{"compound": "cubic Cs2CdPdF6", "space_group": "No. 225", "method": "r²SCAN", "ΔHf [eV per atom]": -2.42}
{"compound": "tetragonal YZr2Si2", "space_group": "No. 139", "method": "r²SCAN", "ΔHf [eV per atom]": -0.70}
{"compound": "cubic MgO2", "method": "r2SCAN+rVV10", "ΔHf [eV per atom]": -1.93, "measured": "formation enthalpy = -622 kJ/mol (298 K)"}
{"compound": "triclinic LaCoO3", "space_group": "No. 2", "method": "HSE", "ΔHf [eV per atom]": -2.46, "measured": "LaCoO3 (R-3c): formation enthalpy = -1232 kJ/mol (powder, 298.15 K, acid solution calorimetry)"}
{"compound": "RbCuC2", "space_group": "P42/mmc", "method": "HSE", "ΔHf [eV per atom]": 0.26}
{"compound": "triclinic MoO3", "space_group": "No. 2", "system": "no spin", "method": "r2SCAN+rVV10", "ΔHf [eV per atom]": -2.04, "measured": "MoO3 (Pnma): formation enthalpy = -180 kcal/mol"}
{"compound": "triclinic CrTiO3", "space_group": "No. 2", "method": "r2SCAN+U+rVV10", "ΔHf [eV per atom]": -2.76}
{"compound": "sinoite (Si2ON2)", "method": "GGA-PBEsol", "ΔHf [eV per atom]": -1.73, "measured": "formation enthalpy = -925 kJ/mol (sinoite, 298.15 K)"}
{"compound": "GdMn2", "space_group": "Cmcm", "method": "r²SCAN", "ΔHf [eV per atom]": -0.04}
{"compound": "Ba2LuPaO6", "space_group": "Fm-3m", "method": "r²SCAN", "ΔHf [eV per atom]": -3.63}
{"compound": "tetragonal NaMnCrTe2", "space_group": "No. 115", "method": "r²SCAN", "ΔHf [eV per atom]": -0.61}
{"compound": "monoclinic Li21Co11O32", "space_group": "No. 5", "method": "r2SCAN+U", "ΔHf [eV per atom]": -1.67}
{"compound": "Li4CrN3", "space_group": "C2/m", "method": "r²SCAN", "ΔHf [eV per atom]": -0.75}
{"compound": "monoclinic Cs2NbTe3", "space_group": "No. 12", "method": "GGA-PBE", "ΔHf [eV per atom]": -0.80}
{"compound": "trigonal HfTa4Ge3B", "space_group": "No. 162", "system": "no spin", "method": "GGA-PBE", "ΔHf [eV per atom]": -0.51}
{"compound": "spinel CoFe2O4", "method": "HSE", "ΔHf [eV per atom]": -1.71, "measured": "formation enthalpy = -1088.7 kJ/mol (cubic, 298 K)"}
{"compound": "double perovskite Sr2ZnWO6", "space_group": "No. 14", "method": "GGA-PBE", "ΔHf [eV per atom]": -2.45}
{"compound": "triclinic (C2HN3Cl2)(Cl2)", "space_group": "No. 2", "method": "r2SCAN+D3", "ΔHf [eV per atom]": -0.05}
{"compound": "MgSO4·H2O", "space_group": "C2/c", "method": "r2SCAN+rVV10", "ΔHf [eV per atom]": -1.84, "measured": "formation enthalpy = -1602.1 kJ/mol for MgSO4(H2O), or -1.845 eV/atom (kieserite, 298 K)"}
{"compound": "Ti2AlN MAX phase", "method": "r2SCAN+rVV10", "ΔHf [eV per atom]": -1.33}
{"compound": "rhombohedral SrSnF6", "space_group": "No. 148", "method": "r2SCAN+rVV10", "ΔHf [eV per atom]": -3.35}
{"compound": "triclinic HgCoF5", "space_group": "No. 2", "method": "r2SCAN+rVV10", "ΔHf [eV per atom]": -1.93}
{"compound": "monoclinic Ta3WSiTe4", "space_group": "No. 12", "method": "r2SCAN+rVV10", "ΔHf [eV per atom]": -0.46}
{"compound": "rhombohedral SiBCP", "space_group": "No. 160", "method": "GGA-PBE", "ΔHf [eV per atom]": -0.22}